First-principles data

PET-OMat-S (machine-learned potential) run on TaMoCo6 [No. 123], at 2.5 GPa finished: atomic volume = 11.6 A^3/atom
Stillinger-Weber (force field) run on ordered Cd0.25Zn0.75S [No. 156] finished: atomic volume = 21.0 A^3/atom
Vashishta (force field) run on 4H-SiC [P63mc], +0.75% biaxial strain in the (0001) plane finished: atomic volume = 10.4 A^3/atom [lab value: unstrained SiC (24-layer polytype, R3m): volume = 10.37 Å³/atom (diffraction)]
SevenNet-l3i5 (machine-learned potential) run on ordered Si0.25Ge0.75O2 [No. 5] finished: atomic volume = 15.6 A^3/atom